DFT results

Crystal & Symmetry & System & lab value & Functional & Remark & Result \\
\hline
tantalum tungsten sulfide Ta$_2$WS$_6$ & Cm & ε$_{biax}$ = +1.5% in the (001) plane & - & PBE+D3(BJ) & - & lattice constant a 5.726 Å; lattice constant b 9.918 Å; lattice constant c 6.200 Å; density 7.319 g/cm³; mean distance to the nearest neighbour 2.438 Å; shortest distance from W to its first shell of neighbours 2.427 Å \\
lithium iron oxide Li$_2$FeO$_3$ & C2/m & ε$_{biax}$ = -1% in the (001) plane & - & vdW-DF & doubtful: the average over energy may be far from the value at the Fermi level itself, and can even change the other way & spin polarisation near the Fermi level -99.86 % \\
barium indium vanadium oxide Ba$_2$InVO$_6$ & P4/mmm & - & - & PBE & - & lattice constant a 4.127 Å; lattice constant c 8.306 Å; density 6.296 g/cm³; mean distance to the nearest neighbour 2.158 Å \\
Bi$_6$Te$_5$Se & P3m1 & - & - & PET-OMAD-S+D3(BJ) (machine-learned potential) & - & energy of formation -0.22 eV/atom \\
Pd$_3$PtGe$_2$Si$_2$ & Pm & [100]–[010] shear strain: +3.38% & - & PBEsol & - & calculated band gap 0.00 eV \\
δ-WN & P-6m2 & - & - & r2SCAN+rVV10 & - & density of states within about 0.2 eV of the Fermi level 0.480 states/eV per atom; mean Fermi velocity 7.491 10⁵ m/s \\
ordered Mg$_{0.5}$Zn$_{0.5}$O & P$\bar{4}$m2 & ε$_{biax}$ = -2.4% in the (110) plane & - & PBE+D3(BJ) & - & volume 11.8 Å³/atom \\
Fe$_2$CoPd intermetallic & R3m & - & - & PBE & - & energy of formation 0.08 eV/atom \\
tungsten oxide WO$_3$ & Cmcm & [001]–[100] shear strain: +4.5% & - & r2SCAN & - & energy relative to the unstrained cell 6.166 meV/atom; shear stress 3.124 GPa \\
scandium tantalum oxide ScTaO$_4$ & P$\bar{4}$m2 & - & - & LAK & doubtful & mean electron mass 0.73 m_e \\
BiSbTe$_3$ & C2/m & - & - & LDA & - & volume 30.9 Å³/atom \\
ordered CdSe$_{0.5}$Te$_{0.5}$ & R3m & ε$_{biax}$ = +1.5% in the (0001) plane & - & PBEsol & - & energy relative to the unstrained cell 2.969 meV/atom; mean in-plane stress, positive in tension 1.130 GPa \\
zinc-blende AlAs & - & - & volume 22.67 Å³/atom (diffraction) & PBE & - & volume 23.5 Å³/atom \\
barium tin niobium oxide Ba$_3$SnNb$_2$O$_9$ & P4/mmm & - & - & MACE-MPA-0 (machine-learned potential) & without LO-TO splitting & top optical phonon 523 cm-1 \\
ordered AlP$_{0.5}$As$_{0.5}$ & Pmn2$_1$ & - & - & PBEsol & - & longest distance from Al to its first shell of neighbours 2.453 Å \\
cadmium mercury sulfide Cd$_2$HgS$_3$ & Imm2 & ε$_{biax}$ = -2.25% in the (001) plane & - & Stillinger-Weber (force field) & without LO-TO splitting & top optical phonon 384 cm-1 \\
strontium lead tin oxide Sr$_2$PbSnO$_6$ & P4/mmm & at p = 5 GPa & - & r2SCAN & - & volume 13.9 Å³/atom \\
CaCo5HfNi5 & Cmm2 & - & - & LDA & - & volume 12.2 Å³/atom \\
BP & R-3m & - & BP (phase not stated): band gap 2.1 eV (indirect, approximate) & r2SCAN & - & calculated band gap 0.96 eV \\
ordered Hf$_{0.125}$Ti$_{0.875}$Si & Cm & - & - & PET-OMat-S (machine-learned potential) & - & lowest optical phonon at the zone centre (negative if imaginary) 118.2 cm⁻¹ \\
Ba3Ni2WO9 & P63/mmc & - & - & r2SCAN & - & net moment 0.13 μB/atom \\
PbZnO2 & P4/nmm & +3% biaxial strain in the (001) plane & - & r2SCAN & - & mean electron mass 0.29 m_e \\
Ga8Te3Se3S2 & Pm & - & - & PBE+D3(BJ) & - & mean electron mass 0.12 m_e \\
Mg$_3$N$_2$O$_8$ & P2$_1$/c & uniaxial [001] strain of -1% & - & PBE & - & calculated smallest direct gap 5.176 eV \\